Computed values

LAK predicts that PbRuO2Se (space group P4/mmm) (at 15 GPa) has a DOS within ~0.2 eV of EF of 0.746 states/eV per atom.
DFT-r2SCAN predicts that cubic monostrontium ruthenate (space group Pm-3m) (at 10 GPa) has a magnetization M of 0.4 μB/atom. Experimentally, SrRuO3 (Pnma) has a net moment of 0.324 μB/atom (roughly, extrapolated to 0 K, by SQUID magnetometry, on a single crystal).
DFT-PBEsol predicts that TaZrSi2 (space group R-3m) has a volume per atom of 18 Å^3/atom.
GFN1-xTB (tight binding) predicts that InGa2ScN4 (space group P-42m) (+1% uniaxial strain along [100]) has a volume per atom of 12 Å^3/atom.
optB88-vdW predicts that Pt2Pd2GeSi3 (space group Pm) (at 20 GPa) has a DOS within ~0.2 eV of EF of 0.230 states/eV per atom.
MACE-MPA-0 (machine-learned potential) gives Ti6CoCu (space group P-6m2) a lowest Γ-point phonon frequency excluding acoustic modes (imaginary reported as negative) of -116.3 cm⁻¹.
PBE+D3(BJ) gives W2Mo2S3Se5 (space group P3m1) an E_form of -0.7 eV atom⁻¹.
revPBE+D3(BJ) gives Se (space group P3121) (-2.4% biaxial strain in the (0001) plane) (remark: without LO-TO splitting) a highest-frequency Γ mode without LO–TO splitting of 200 cm⁻¹. Experiment gives unstrained Se (chain-structured selenium, P3121) a highest zone-centre phonon of 236 cm⁻¹ (powder, Raman spectroscopy).
DFT-PBE gives a nanosheet of In2Ga4Se3S3 (+6% uniaxial strain along a shortest lattice vector, other dimensions held) an electron effective mass m* of 0.19 mₑ.
rev-vdW-DF2 predicts that InB5N3P3 (space group P3m1) has an E_form of 0.4 eV atom⁻¹.
DFT-r2SCAN predicts that Cd2MgSSe2 (space group I-4m2) has a lowest Γ-point phonon frequency excluding acoustic modes (imaginary reported as negative) of 49.88 cm⁻¹, an average high-frequency dielectric constant of 5.276 and a long-wavelength refractive index n∞ averaged over polarisation directions of 2.297.
PBE+D3(BJ) predicts that W2SSe3 (space group P3m1) (+0.75% biaxial strain in the (0001) plane) (remark: without LO-TO splitting) has a highest-frequency Γ mode without LO–TO splitting of 409 cm⁻¹.
SevenNet-0+D3(BJ) (machine-learned potential) gives Hf2Zr3O10 (space group R-3m) (at 7.5 GPa) a volume per atom of 11 Å^3/atom.
DFT-PBEsol gives Cd2Mn2SeTe3 (space group Cm) (+4.5% biaxial strain in the (001) plane) a magnetization M of 1.2 μB/atom.
DFT-PBE gives Ba2BiTaO6 (space group Pmm2) (+2% uniaxial strain along [001]) a volume per atom of 18 Å^3/atom.
MS2 predicts that a sheet of InBiPBr (+4% biaxial strain in its plane) (remark: doubtful) has an ionization energy of 5.2 eV.
PBE+D3(BJ) gives InSbSe2Te (space group R3m) (+1% biaxial strain in the (0001) plane) a perpendicular strain ε⊥ along the (0001) normal of -1.212 %.
RPBE gives NaCrO2 (space group C2/m) a magnetization M of 0.0 μB/atom.
DFT (LDA) predicts that Bi2S2ICl (space group Pmn21) has an electron effective mass m* of 0.39 mₑ.
DFT-PBEsol predicts that Os (space group P63/mmc) has a DOS within ~0.2 eV of EF of 0.586 states/eV per atom, a mean Fermi velocity ⟨vF⟩ of 7.985 10⁵ m/s and a Tm of 3286 K. In the lab, it shows a melting point of 3045 °C, or 3318 K (approximate).
DFT-PBEsol gives Mg4Zn3O7 (space group R-3m) (+3% uniaxial strain along [1-100]) a volume per atom of 10 Å^3/atom.
DFT-PBEsol gives Y7AlN8 (space group Cm) an electron effective mass m* of 0.51 mₑ.
DFT (LDA) gives Pb2TiSnO6 (space group P4mm) (-1% biaxial strain in the (001) plane) a computed bandgap of 1.6 eV.
SevenNet-0 (machine-learned potential) predicts that HfZrGe2O8 (space group I-4) (remark: without LO-TO splitting) has a highest-frequency Γ mode without LO–TO splitting of 725 cm⁻¹.